DFT results

## orthorhombic InS, under an applied pressure of 2 GPa
GGA-PBE results
theoretical bandgap energy: 0.5 eV
expt.: InS (Pnnm) at ambient pressure: band gap 1.9 eV (single crystal, 300 K, optical measurements)

## P<sub>2</sub>Se<sub>3</sub> (Pnma)
HSE06@PBE results
theoretical bandgap energy: 0.9 eV

## NiS<sub>5</sub>Ta<sub>2</sub> (Cmcm), +1% isotropic strain within the (010) plane
PBE+D3(BJ) results
longest S–X distance (X = first-shell neighbor): 2.546 angstrom
out-of-plane strain normal to (010): -0.681 %

## ordered Si<sub>0.5</sub>Ge<sub>0.5</sub> (C2/c), under an applied pressure of 2 GPa
GGA-PBEsol results
orientationally averaged effective hole mass (harmonic average): 0.155 m_e

## GeNb<sub>3</sub> (Pm-3n), constrained to the V<sub>3</sub>Ge lattice
r²SCAN results
nearest-neighbor distance averaged over all atoms: 2.440 angstrom
average distance from the Nb site to its 14 nearest neighbors: 2.754 angstrom

## HfN<sub>8</sub>Nb<sub>7</sub> (P2/m)
PET-OMat-S (machine-learned potential) results
volume per atom: 11 Å^3/atom

## CO<sub>8</sub>Si<sub>3</sub> (C2)
GGA-PBE results
ΔE<sub>f</sub>: -2.3 eV atom⁻¹

## ordered Ba<sub>0.5</sub>Ca<sub>0.5</sub>F<sub>2</sub> (R-3m), +1.5% isotropic strain within the (11-20) plane
GGA-PBEsol results
remark: doubtful
orientationally averaged effective hole mass (harmonic average): 3.486 m_e

## Ag<sub>4</sub>NiPdSn<sub>2</sub> (P-4m2)
GGA-PBEsol results
ΔE<sub>f</sub>: -0.1 eV atom⁻¹

## InNi<sub>2</sub>Sb (Pmn2<sub>1</sub>), +5.4% shear, axes [001] and [010]
GGA-PBEsol results
remark: doubtful: the k-mesh, or the interpolation on it, may be too coarse
DOS within ~0.2 eV of E<sub>F</sub>: 0.393 states/eV per atom

## MgTc4O8 (R-3m)
GGA-PBE results
remark: doubtful: it includes the strain energy of another functional's geometry
ΔE<sub>f</sub>: -1.4 eV atom⁻¹

## Co<sub>2</sub>Fe (P-6m2), +1.2% isotropic strain within the (0001) plane
GGA-PBEsol results
a-axis length: 2.472 angstrom
c: 12.03 angstrom
volumetric mass density: 9.062 g/cm^3
nearest-neighbor distance averaged over all atoms: 2.449 angstrom
shortest Co–neighbor distance in the first coordination shell: 2.434 angstrom
longest Co–X distance (X = first-shell neighbor): 2.487 angstrom

## Cu2GaBTe4 (I-4)
r²SCAN results
orientationally averaged effective hole mass (harmonic average): 0.259 m_e

## ordered NaCaAs<sub>0.5</sub>Sb<sub>0.5</sub> (P4mm)
GGA-PBE results
theoretical bandgap energy: 0.9 eV

## CoFe<sub>3</sub>NiPt (P4mm)
MACE-MPA-0 (machine-learned potential) results
softest optical mode frequency at q = 0 (negative if unstable): 78.21 cm^-1

## GeSSe (C2), I212121 configuration
PET-OMAD-S (machine-learned potential) results
volume per atom: 25 Å^3/atom

## Mo<sub>5</sub>Ta (P2/m), +3% uniaxial deformation along [010]
GGA-PBE results
DOS within ~0.2 eV of E<sub>F</sub>: 0.505 states/eV per atom

## ordered Ta<sub>0.5</sub>Nb<sub>0.5</sub>As<sub>0.5</sub>P<sub>0.5</sub> (Imm2), +2.4% isotropic strain within the (001) plane
GGA-PBE results
DOS within ~0.2 eV of E<sub>F</sub>: 0.184 states/eV per atom
elastic strain energy: 19.56 meV per atom
mean in-plane stress (negative in compression): 7.728 GPa

## BiO<sub>3</sub>Sc (R3c)
HSE03 results
theoretical bandgap energy: 4.0 eV

## CsCl-type BrCs (Pm-3m), +2.4% isotropic strain within the (110) plane
GGA-PBE results
softest optical mode frequency at q = 0 (negative if unstable): 41.16 cm^-1

## zinc-blende GaN, under an applied pressure of 4.5 GPa
HSE results
theoretical bandgap energy: 3.0 eV
expt.: GaN (zincblende, F-43m) at ambient pressure: band gap 3.3 eV (0 K)

## NiSi (Pmmn)
GGA-PBEsol results
softest optical mode frequency at q = 0 (negative if unstable): 180.8 cm^-1

## Ga2TeSe (P-3m1), -1.2% uniaxial strain along [0001]
r2SCAN+D4 results
volume per atom: 27 Å^3/atom

## AlO<sub>3</sub>Y perovskite
HSE06@PBE results
remark: doubtful: the k-points may have missed a band edge, or a crossing of bands
theoretical bandgap energy: 7.7 eV

## BrI<sub>2</sub>PbRb (Pmmm), under an applied pressure of 2 GPa
SCAN results
orientationally averaged effective hole mass (harmonic average): 0.279 m_e

## ZrTiO4 (P-4m2)
GGA-PBEsol results
theoretical E<sub>g</sub>^dir: 2.345 eV
expt.: ZrTiO4 (alloy, Pbcn): band gap 3.65 eV (diffuse reflectance at room temperature)

## C<sub>3</sub>N<sub>4</sub>Nb<sub>2</sub>Ti<sub>5</sub> (R3m), under an applied pressure of 16 GPa
r²SCAN results
volume per atom: 10 Å^3/atom

## Al<sub>2</sub>Nb (Fddd)
GGA-PBE results
volume per atom: 17 Å^3/atom

## GaInO3 (C2/m)
MACE-MPA-0+D3(BJ) (machine-learned potential) results
ΔE<sub>f</sub>: -1.9 eV atom⁻¹

## IPW (P-6m2)
vdW-DF-cx results
remark: doubtful: it includes the strain energy of another functional's geometry
ΔE<sub>f</sub>: 0.2 eV atom⁻¹

## Ag<sub>6</sub>BMg<sub>2</sub>Ni<sub>4</sub> (Fd-3m)
GGA-PBE results
a-axis length: 11.65 angstrom

## Mn2FeNi9 (Cmmm), +2% biaxial strain in the (001) plane
vdW-DF-cx results
magnetic moment: 1.2 μ_B/atom